BeP2 [P41212] was studied in HSE06, where its theoretical smallest valence-to-conduction band gap at the same k-point equals 2.183 eV.

A nanosheet of ZrTi$_2$Sn$_2$S$_{10}$ [C2/m] (2-layer slab) was studied in rVV10, where its theoretical smallest valence-to-conduction band gap at the same k-point equals 0.912 eV.

AgZnGaS$_3$ [Cm] was studied in HISS, where its theoretical smallest valence-to-conduction band gap at the same k-point equals 2.447 eV.

Within r2SCAN, Ba$_3$GeO(100) [Pnma] (11.3 Å thick) is found to have a theoretical smallest valence-to-conduction band gap at the same k-point of 0.161 eV. Measurements on Ba3GeO (Pnma) find an optical gap of 0.58 eV (at an unstated temperature, by diffuse reflectance, on a polycrystal).

Within LDA, Ga$_3$NPSb(11$\bar{2}$0) [P3m1] (5.6 Å thick) is found to have a theoretical smallest valence-to-conduction band gap at the same k-point of 0.495 eV.

Within HSE06, HgZn$_3$STe$_3$(010) [Amm2] (21.2 Å thick) is found to have a theoretical smallest valence-to-conduction band gap at the same k-point of 0.971 eV.

BaLaNO(100) [Pca2$_1$] (11.1 Å thick) was studied in HSE06, where its theoretical smallest valence-to-conduction band gap at the same k-point equals 1.398 eV.

Sr$_2$SnS$_3$(001) [C2/c] (15.9 Å thick) was studied in HSE06, where its theoretical smallest valence-to-conduction band gap at the same k-point equals 2.571 eV.

Within PBEsol, KTlCl$_2$(110) [Fm$\bar{3}$m] (10.6 Å thick) is found to have a theoretical smallest valence-to-conduction band gap at the same k-point of 3.638 eV.

Within HISS, BeCdSe$_2$(100) [Pmn2$_1$] (9.7 Å thick) is found to have a theoretical smallest valence-to-conduction band gap at the same k-point of 3.392 eV.

ScGeTaO$_6$ [P4$_2$nm] was studied in GAM, where its theoretical smallest valence-to-conduction band gap at the same k-point equals 2.487 eV.

Within HSEsol, the (001) surface of CuGaOS [P21/c] (8.8 Å film) is found to have a theoretical smallest valence-to-conduction band gap at the same k-point of 2.478 eV.

Within HISS, tetragonal potassium borohydride is found to have a theoretical smallest valence-to-conduction band gap at the same k-point of 8.062 eV.

Within r²SCAN+D3(BJ), a nanosheet of Bi$_2$Sb$_4$SeTe$_8$ [Cm] (2-layer slab) is found to have a theoretical smallest valence-to-conduction band gap at the same k-point of 0.686 eV.

A sheet of GaSF [Pnnm] (2 layers) was studied in HSE06+D3, where its theoretical smallest valence-to-conduction band gap at the same k-point equals 4.947 eV.

Within HISS, the (11-20) surface of Cd4Se3Te [R3m] (4.4 Å film) is found to have a theoretical smallest valence-to-conduction band gap at the same k-point of 3.043 eV.

Within HSE06, CuSnSbSe$_3$(001) [P2$_1$/m] (8.7 Å thick) is found to have a theoretical smallest valence-to-conduction band gap at the same k-point of 1.055 eV.

Within PBEsol+D3(BJ), Hg$_4$ZnSe$_4$Te(010) [Imm2] (8.7 Å thick) is found to have a theoretical smallest valence-to-conduction band gap at the same k-point of 0.726 eV.

RaCa$_2$Sb$_2$ [P$\bar{3}$m1] was studied in HSE06, where its theoretical smallest valence-to-conduction band gap at the same k-point equals 2.155 eV and its hole conductivity effective mass (directional harmonic mean) equals 0.478 m_e.

Within HSE06, the (001) surface of BaNiSi [Cmce] (3.8 Å film) is found to have a theoretical smallest valence-to-conduction band gap at the same k-point of 1.107 eV.

A nanosheet of WMo$_2$Se$_3$Te$_3$ [Cm] (2-layer slab) was studied in HSE06+D3, where its theoretical smallest valence-to-conduction band gap at the same k-point equals 1.548 eV.

Within GW (G0W0@PBE), RbBrF$_2$ [R$\bar{3}$m] is found to have a theoretical smallest valence-to-conduction band gap at the same k-point of 7.064 eV.

A (100)-oriented film of KGeF$_3$ (about 14 Å thick, orientation given in the ordered crystal's axes, with cesium in place of the outermost potassium) was studied in HISS, where its theoretical smallest valence-to-conduction band gap at the same k-point equals 4.915 eV.

calcium hexafluorotitanate(001) [Fm$\bar{3}$m] (16.5 Å thick) was studied in LDA, where its theoretical smallest valence-to-conduction band gap at the same k-point equals 4.843 eV.

Si$_5$CGe$_4$(010) [Cm] (7.5 Å thick) was studied in r2SCAN (remark: doubtful: the gap is so narrow that the bands may be crossed or inverted), where its theoretical smallest valence-to-conduction band gap at the same k-point equals 0.311 eV.

The (11-20) surface of NaLiBe2P2 [P-3m1] (9.1 Å film) was studied in LDA, where its theoretical smallest valence-to-conduction band gap at the same k-point equals 1.297 eV.

Within r2SCAN, BeHgTe5Zn3 [Imm2, #44] is found to have a theoretical smallest valence-to-conduction band gap at the same k-point of 1.339 eV.

KTaN2 [I-42d] was studied in r²SCAN+rVV10, where its theoretical smallest valence-to-conduction band gap at the same k-point equals 3.064 eV. In experiments on KTaN2 (Pbca), the band gap is 2.5 eV (powder, diffuse reflectance).

Within LDA, ZrS3 [P21/m] is found to have a theoretical smallest valence-to-conduction band gap at the same k-point of 1.076 eV. When it is measured, the smallest direct gap is 2.57 eV (ZrSe3 type, single crystal, E perpendicular to b, optical absorption).

Within HSE06, K$_3$Cl$_2$I [P$\bar{3}$m1] is found to have a theoretical smallest valence-to-conduction band gap at the same k-point of 4.678 eV and a hole conductivity effective mass (directional harmonic mean) of 1.294 m_e.

Ti$_2$Te$_3$(100) [C2/m] (12.0 Å thick) was studied in HSE06 (remark: doubtful), where its theoretical smallest valence-to-conduction band gap at the same k-point equals 0.525 eV.

Within HSE12, NaCl-type gallium nitride(110) (10.5 Å thick) is found to have a theoretical smallest valence-to-conduction band gap at the same k-point of 1.176 eV. In experiments on bulk GaN (wurtzite, P63mc), the band gap is 3.4 eV (at Γ).